{"compound": "orthorhombic Rh4UYB4C2", "space_group": "Cmmm", "method": "GGA-PBEsol", "bulk modulus [GPa]": 231}
{"compound": "orthorhombic Co2SrGeN(100) slab", "space_group": "Cmcm", "system": "film thickness 5.8 Å", "method": "vdW-DF3-opt2", "remark": "doubtful: it includes the strain energy of another functional's geometry", "surface energy per unit area [J/m²]": 1.66}
{"compound": "rhombohedral InKSbH", "space_group": "R3m", "system": "neutral potassium vacancy (V_K), 52-atom cell, chemical potentials of the pure elements", "method": "GAM", "remark": "doubtful: it includes the strain energy of another functional's geometry", "formation enthalpy [eV]": 1.41}
{"compound": "SiAsS", "system": "neutral silicon vacancy (V_Si) in a sheet, 36-atom supercell", "method": "HSE12s", "E_vac − E_VBM [eV]": 6.02}
{"compound": "Pt2I3Br2Cl", "space_group": "P1", "method": "PET-OMat-S+D3(BJ) (machine-learned potential)", "modulus of rigidity (Hill average) [GPa]": 10.36, "isotropic Young's modulus in the Voigt–Reuss–Hill (VRH) scheme [GPa]": 26.61, "highest Γ-point phonon frequency of the simulation cell [1/cm]": 287.2, "ΔE_mix vs. C2/c PtI2Br and C2/c PtBrCl2 [meV atom⁻¹]": 2.790, "polycrystalline Poisson's ratio ν (Hill average)": 0.284, "speed of sound (longitudinal, polycrystalline) [km/s]": 2.249}
{"compound": "Cu3Au-type Pt3Ti", "system": "magnesium dopant on a titanium site (Mg_Ti), substituted fraction x = 1/8", "method": "r²SCAN", "remark": "doubtful", "density of states within about 0.4 eV of the Fermi energy [states/eV per atom]": 0.397}
{"compound": "delafossite silver aluminate", "space_group": "R-3m", "system": "gallium dopant on an aluminum site (Ga_Al), substituted fraction x = 1/7", "method": "r²SCAN", "ΔE_sub [eV]": 3.11}
{"compound": "Hf2ZrRu3Co3Al3", "space_group": "Imm2", "method": "GGA-PBEsol", "calculated E_gap [eV]": 0.00}
{"compound": "Mg2HfTiO6", "space_group": "R3", "method": "GGA-PBEsol", "calculated E_gap [eV]": 3.47}
{"compound": "rhombohedral B6C", "space_group": "R-3m", "system": "gallium dopant on a carbon site (Ga_C), substituted fraction x = 1/8", "method": "mBEEF", "density of states within about 0.4 eV of the Fermi energy [states/eV per atom]": 0.066}
{"compound": "orthorhombic Rh5CrV2", "space_group": "Amm2", "method": "GGA-PBEsol", "remark": "not the ground state", "V/N [A^3/atom]": 13.1}
{"compound": "diiron carbide", "system": "(010)-oriented slab, approximately 10 Å thick", "method": "GGA-PBEsol", "density of states within about 0.2 eV of the Fermi energy [states/eV per atom]": 0.874, "DOS spin polarization near E_F [%]": -31.98, "largest atomic spin magnetic moment [μB]": 2.498}
{"compound": "rhombohedral GaTi2C", "space_group": "R-3m", "method": "LDA", "density of states within about 0.2 eV of the Fermi energy [states/eV per atom]": 0.365, "⟨v_F⟩ [10⁵ m/s]": 4.108}
{"compound": "tetragonal Ga2AgNaS4", "space_group": "I-4", "system": "neutral gallium vacancy (V_Ga) (site 2 of 2), 32-atom cell, chemical potentials of the pure elements", "method": "HSE06", "remark": "doubtful: it includes the strain energy of another functional's geometry", "formation enthalpy [eV]": 6.25}
{"compound": "trigonal manganese silicon telluride", "space_group": "P-31c", "system": "neutral tellurium vacancy (V_Te), 44-atom cell, chemical potentials of the pure elements", "method": "MACE-MPA-0 (machine-learned potential)", "remark": "not the ground state", "formation enthalpy [eV]": 1.59}
{"compound": "rhombohedral Pt4Co", "space_group": "R-3m", "method": "MEAM (force field)", "elastic constant C44 [GPa]": 65.10, "polycrystalline Poisson's ratio ν (Hill average)": 0.378, "speed of sound (longitudinal, polycrystalline) [km/s]": 4.383, "transverse sound velocity v_t of the polycrystalline aggregate [km/s]": 1.944, "Debye temperature derived from elastic moduli [K]": 267.9}
{"compound": "trigonal In2NiPt3La2(11-20) slab", "space_group": "P3m1", "system": "film thickness 6.9 Å", "method": "HSE06", "WF [eV]": 3.32}
{"compound": "wolframite-type magnesium molybdate", "space_group": "P2/c", "method": "LDA", "mean clamped-ion dielectric constant": 4.709, "long-wavelength index of refraction (isotropic average)": 2.170, "observed": "MgMoO4 (C2/m): refractive index 1.83 (powder, at 589 nm, middle principal value, grain immersion in white light)"}
{"compound": "hexagonal BiMg15", "space_group": "P-6m2", "system": "neutral magnesium vacancy (V_Mg) (site 4 of 5), 32-atom supercell", "method": "GGA-PBEsol", "density of states within about 0.4 eV of the Fermi energy [states/eV per atom]": 0.448}
{"compound": "BaS3", "space_group": "Aea2", "system": "(010) surface, 8.6 Å film", "method": "HSE06", "mean nearest-neighbour distance [angstrom]": 2.329, "z_max − z_min of the slab's atomic positions [angstrom]": 7.103, "shortest interatomic contact [angstrom]": 2.059}
{"compound": "LaH2Cl", "space_group": "R-3m", "system": "sheet, 1 layer", "method": "PBEsol+D3", "remark": "doubtful: it includes the strain energy of another functional's geometry", "E_form [eV atom⁻¹]": -1.37}
{"compound": "rhombohedral LuFrSe2", "space_group": "R-3m", "method": "HSE06", "E_form [eV atom⁻¹]": -1.83}
{"compound": "BaAlNbO5", "space_group": "C2/c", "method": "HSE06", "E_form [eV atom⁻¹]": -3.07}
{"compound": "cubic InPdPtY(110) slab", "space_group": "F-43m", "system": "film thickness 11.8 Å", "method": "r²SCAN", "density of states within about 0.2 eV of the Fermi energy [states/eV per atom]": 0.510}